Calculated properties

As measured, ZnO (P63mc) has a C44 of 42.47 GPa (hexagonal, single crystal, 298 K), a Poisson's ratio of 0.358 (hexagonal, polycrystal, 293 K), a longitudinal speed of sound of 5.96 km/s (Voigt-Reuss-Hill average of measured elastic constants), a transverse speed of sound of 2.73 km/s (303 K) and a Debye temperature of 415.8 K (wurtzite, single crystal, 293 K, from elastic constants, ultrasonic pulse). According to PET-OMat-S (machine-learned potential), zincite (ZnO) has an elastic constant C44 of 41.28 GPa, a Poisson's ratio (Hill average) of 0.342, a longitudinal speed of sound in a polycrystal of 5.778 km/s, a transverse speed of sound in a polycrystal of 2.829 km/s and an elastic Debye temperature of 408.6 K. According to SevenNet-0 (machine-learned potential), In2GaAlO6 (space group P-6m2) has an elastic constant C44 of 86.03 GPa. In experiments on Ge (Fd-3m), the longitudinal speed of sound is 5.41 km/s and the transverse speed of sound is 3.18 km/s (298 K, quasi-isotropic). In experiments on Ge (diamond, Fd-3m), the Poisson's ratio is 0.27 (300 K) and the Debye temperature is 370 K (0 K). At the DFT (PBEsol) level, simple cubic Ge shows an elastic constant C44 of 11.40 GPa, a Poisson's ratio (Hill average) of 0.354, a longitudinal speed of sound in a polycrystal of 4.271 km/s, a transverse speed of sound in a polycrystal of 2.028 km/s and an elastic Debye temperature of 254.7 K. According to PET-OMat-S (machine-learned potential), Mn2SeTe (space group P-6m2) has an elastic constant C44 of 21.25 GPa, a Poisson's ratio (Hill average) of 0.223, a longitudinal speed of sound in a polycrystal of 3.081 km/s, a transverse speed of sound in a polycrystal of 1.839 km/s and an elastic Debye temperature of 219.0 K. At the PET-OMat-S+D3(BJ) (machine-learned potential) level, Li2TiWO6 (space group R3) shows an elastic constant C44 of 76.22 GPa, a Poisson's ratio (Hill average) of 0.242, a longitudinal speed of sound in a polycrystal of 6.449 km/s, a transverse speed of sound in a polycrystal of 3.761 km/s and an elastic Debye temperature of 575.3 K. According to MACE-MPA-0 (machine-learned potential), Ba2SnTaO6 (space group P4/mmm) has an elastic constant C44 of 66.92 GPa, a Poisson's ratio (Hill average) of 0.210, a longitudinal speed of sound in a polycrystal of 5.131 km/s, a transverse speed of sound in a polycrystal of 3.109 km/s and an elastic Debye temperature of 414.4 K. According to SevenNet-0 (machine-learned potential), HgZnSe2 (space group P3m1) has an elastic constant C44 of 11.06 GPa, a Poisson's ratio (Hill average) of 0.369, a longitudinal speed of sound in a polycrystal of 3.186 km/s, a transverse speed of sound in a polycrystal of 1.453 km/s and an elastic Debye temperature of 162.3 K. According to DFT (PBEsol), CaF2-type PtAl2 has an elastic constant C44 of 48.51 GPa, a Poisson's ratio (Hill average) of 0.356, a longitudinal speed of sound in a polycrystal of 4.949 km/s, a transverse speed of sound in a polycrystal of 2.343 km/s and an elastic Debye temperature of 303.7 K. At the MACE-MPA-0 (machine-learned potential) level, TiCrTe2 (space group P-3m1) (remark: doubtful: it relaxed to a cell whose proportions differ from the given one's by over 8%) shows an elastic constant C44 of 55.43 GPa, a Poisson's ratio (Hill average) of 0.333, a longitudinal speed of sound in a polycrystal of 3.919 km/s, a transverse speed of sound in a polycrystal of 1.961 km/s and an elastic Debye temperature of 231.2 K. According to DFT (LDA), Ga2TeSe (space group P-6m2) has an elastic constant C44 of 10.06 GPa and a Poisson's ratio (Hill average) of 0.260. According to SevenNet-0 (machine-learned potential), CrFeZnTl (space group P4mm) (remark: not the ground state) has an elastic constant C44 of 14.91 GPa and a Poisson's ratio (Hill average) of 0.423. According to DFT (PBE), B2 CuSc (space group Pm-3m) has an elastic constant C44 of 47.72 GPa, a Drude plasma energy (mean over directions) of 5.090 eV, a resistivity times mean free path, ρλ (mean over directions) of 9.854 10⁻¹⁶ Ω m², a Poisson's ratio (Hill average) of 0.300, a longitudinal speed of sound in a polycrystal of 5.234 km/s and a transverse speed of sound in a polycrystal of 2.799 km/s. At the PET-OMat-S (machine-learned potential) level, RbZrBr3 (space group P6_3/mmc) shows an elastic constant C44 of 4.43 GPa. At the EAM (force field) level, TiMoCu2 (space group P4mm) (remark: doubtful: it relaxed to a cell whose proportions differ from the given one's by over 8%) shows an elastic constant C44 of 80.80 GPa, a Poisson's ratio (Hill average) of 0.304, a longitudinal speed of sound in a polycrystal of 5.134 km/s, a transverse speed of sound in a polycrystal of 2.725 km/s and an elastic Debye temperature of 370.8 K. According to DFT (PBE), PdZnAl (space group F-43m) has an elastic constant C44 of 2.23 GPa, a Poisson's ratio (Hill average) of 0.486, a longitudinal speed of sound in a polycrystal of 4.037 km/s, a transverse speed of sound in a polycrystal of 0.666 km/s and an elastic Debye temperature of 87.38 K. According to MACE-MPA-0 (machine-learned potential), Y6ZnInC2 (space group P4/mmm) has an elastic constant C44 of 50.09 GPa. According to DFT (PBE), Cd2AsCl (space group P3m1) has an elastic constant C44 of 4.96 GPa. According to SevenNet-0 (machine-learned potential), ilmenite-type MnNiO3 (space group R-3) has an elastic constant C44 of 62.98 GPa, a Poisson's ratio (Hill average) of 0.316, a longitudinal speed of sound in a polycrystal of 6.500 km/s, a transverse speed of sound in a polycrystal of 3.371 km/s and an elastic Debye temperature of 522.6 K. According to DFT (PBE), Heusler ZrCu2Al (space group Fm-3m) has an elastic constant C44 of 63.76 GPa, a Poisson's ratio (Hill average) of 0.337, a longitudinal speed of sound in a polycrystal of 5.360 km/s, a transverse speed of sound in a polycrystal of 2.659 km/s and an elastic Debye temperature of 358.1 K. At the rVV10 level, NbWMo2S8 (space group P-6m2) shows an elastic constant C44 of 11.45 GPa and a Poisson's ratio (Hill average) of 0.261. At the PET-MAD-S 1.6 (machine-learned potential) level, AuGaSeTe (space group P3m1) shows an elastic constant C44 of 1.04 GPa and a Poisson's ratio (Hill average) of 0.429. At the PET-OMat-S (machine-learned potential) level, TaNbNi6 (space group P4/mmm) shows an elastic constant C44 of 62.16 GPa. According to Stillinger-Weber (force field), Zn3SeTe2 (space group P6_3mc) has an elastic constant C44 of 25.23 GPa. At the PET-MAD-S 1.6 (machine-learned potential) level, PbSiCSn (space group P3m1) shows an elastic constant C44 of 3.16 GPa.